| crystal | symmetry | case | theory | remark | result | experiment |
|---|---|---|---|---|---|---|
| NiCO$_3$ | R$\bar{3}$c | - | GGA-PBEsol | - | average volume per atom 8.7 Å³/atom | volume = 9.05 Å³/atom (diffraction) |
| PbCdO$_2$ | P4mm | at 3 GPa | SevenNet-0 (machine-learned potential) | - | average volume per atom 17.0 Å³/atom | - |
| Ag$_2$K$_2$SeTe | P4mm | - | GGA-PBEsol | - | elastic modulus C$_{33}$ 44.14 GPa; elastic modulus C$_{44}$ 11.13 GPa | - |
| GaInTeSe | P2/m | at 2 GPa | r²SCAN | - | maximum first-shell Se–neighbour separation r$_{max}$ 3.033 Å; dilatation ΔV/V -4.214 % | - |
| Ga$_2$PCl | R$\bar{3}$m | - | PET-OMAD-S (machine-learned potential) | - | average volume per atom 19.4 Å³/atom | - |
| Mo$_2$WS$_4$TeSe | - | 2D form, +3% biaxial strain in its plane | PBE0@PBE | - | calculated band gap E$_g$ 2.36 eV | - |
| ordered ZnS$_{0.875}$Se$_{0.125}$ | P3m1 | +3% uniaxial strain along [0001], other dimensions held | DFT-LDA | - | avg. NN distance r$_{NN}$ 2.323 Å; minimum first-shell coordination distance d$_{min}$ of Se 2.383 Å; maximum first-shell Se–neighbour separation r$_{max}$ 2.450 Å | - |
| GeO$_2$ | Cc | -0.75% biaxial strain in the (001) plane | GGA-PBE | - | electron effective mass 0.50 m0 | - |
| PbSi$_7$C$_8$ | P3m1 | at 5 GPa | GGA-PBEsol | - | average volume per atom 10.9 Å³/atom | - |
| PF$_5$ | P6$_3$/mmc | - | PET-MAD-S 1.6+D3(BJ) (machine-learned potential) | - | average volume per atom 12.6 Å³/atom | - |
| alpha-TiNBr | Pmmn | +1.5% biaxial strain in the (001) plane | WC | doubtful | electron effective mass 0.24 m0 | - |
| Cd$_2$Mg$_6$CN | P4/mmm | - | GGA-PBE | - | formation energy per atom -0.11 eV per atom | - |
| HfTi2VO8 | P-4m2 | - | LAK | - | N(E) within ~0.4 eV of E$_F$ 0.237 states/eV per atom; degree of spin polarisation around E$_F$ 99.58 %; largest on-site spin moment 1.045 μB | - |
| ordered NbS$_{1.25}$Se$_{0.75}$ | P3m1 | - | GFN1-xTB (tight binding) | - | N(E) within ~0.4 eV of E$_F$ 1.041 states/eV per atom | - |
| ordered CdSe$_{0.5}$Te$_{0.5}$ | P3m1 | -1.6% biaxial strain in the (0001) plane | PET-OMat-S (machine-learned potential) | - | energy relative to the unstrained structure 3.711 meV/atom; average of the two in-plane principal stresses (tension taken as positive) -1.148 GPa | - |
| Pd$_3$Rh$_3$SbBi$_5$ | Cm | -1.2% uniaxial strain along [010] | MACE-MPA-0 (machine-learned potential) | - | energy relative to the unstrained structure 0.631 meV/atom; stress along the uniaxial loading direction (positive for tension) -0.752 GPa | - |
| ScSb$_3$Se$_4$Te$_2$ | R3m | +2% uniaxial strain along [0001] | DFT-LDA | doubtful: the gap is so narrow that the bands may be inverted | harmonic mean of the directional hole effective masses 0.140 m0 | - |
| ordered Si$_{0.5}$Ge$_{0.5}$ | Cm | +3% uniaxial strain along [100] | revTPSS | doubtful: the gap is so narrow that the bands may be crossed or inverted | calculated direct band gap 0.212 eV | - |
| MnAu2 | I4/mmm | +1.5% biaxial strain in the (001) plane | revPBE | - | N(E) within ~0.2 eV of E$_F$ 0.325 states/eV per atom; average Fermi velocity 7.973 10⁵ m/s; degree of spin polarisation around E$_F$ -4.12 %; largest on-site spin moment 3.899 μB | unstrained MnAu2 (tetragonal, I4/mmm): ordered moment = 3.04 μB (for Mn, 290 K) |
| ZrHfSr$_2$O$_6$ | Pmm2 | - | GGA-PBE | - | formation energy per atom -3.48 eV per atom | - |
| PbGaTe | R$\bar{3}$m | -1% biaxial strain in the (0001) plane | r²SCAN+rVV10 | - | average volume per atom 31.5 Å³/atom | - |
| AgIn2Sn | Cmmm | - | GGA-PBE | doubtful | average Fermi velocity 9.430 10⁵ m/s | - |
| AgNb | Cmmm | - | GGA-PBE | - | formation energy per atom 0.25 eV per atom | - |
| ordered W$_{0.5}$Mo$_{0.5}$O$_3$ | Pm | - | r²SCAN | - | calculated band gap E$_g$ 1.66 eV | - |
| TiAl$_2$SrO$_6$ | I$\bar{4}$2m | - | r²SCAN | - | electron effective mass 1.43 m0 | - |
| Ag | Fm-3m | - | GFN1-xTB (tight binding) | - | arithmetic mean of the Voigt and Reuss shear moduli 21.12 GPa; polycrystalline Young's modulus (Hill) 59.66 GPa; elastic modulus C$_{11}$ 131.0 GPa; elastic modulus C$_{12}$ 104.4 GPa; elastic modulus C$_{44}$ 28.79 GPa; Poisson's ratio (Voigt–Reuss–Hill average) 0.412 | shear modulus = 29 GPa (fcc), Young's modulus = 76 GPa (fcc, annealed), C11 = 120 GPa (fcc, single crystal, 298 K), C12 = 94 GPa (single crystal, 300 K), C44 = 46.5 GPa (single crystal, 300 K), Poisson's ratio = 0.37 (fcc, annealed) |
| rock-salt CdSe | - | - | r²SCAN | doubtful | N(E) within ~0.2 eV of E$_F$ 0.063 states/eV per atom | - |
| MoW$_2$S$_5$Se | Cm | +1% uniaxial strain along [010] | PBE+D3(BJ) | - | average volume per atom 17.9 Å³/atom | - |
| Bi$_2$Te$_3$ | - | 2D form | GLLB-SC | - | calculated direct band gap 2.028 eV | - |
| Mg3NiO4 | Pm-3m | - | LAK | - | magnetization M 0.00 μB/atom | - |
| NaI | Fm$\bar{3}$m | -1% biaxial strain in the (111) plane | PET-OMAD-S+D3(BJ) (machine-learned potential) | - | energy relative to the unstrained structure 0.583 meV/atom; average of the two in-plane principal stresses (tension taken as positive) -0.304 GPa | - |
| wurtzite CdO | P63mc | +1% biaxial strain in the (11-20) plane | GGA-PBE | without LO-TO splitting | ω$_{max}$(Γ) 429 cm^-1 | unstrained CdO (rocksalt, Fm-3m): highest zone-centre phonon = 262 cm⁻¹ (infrared measurements) |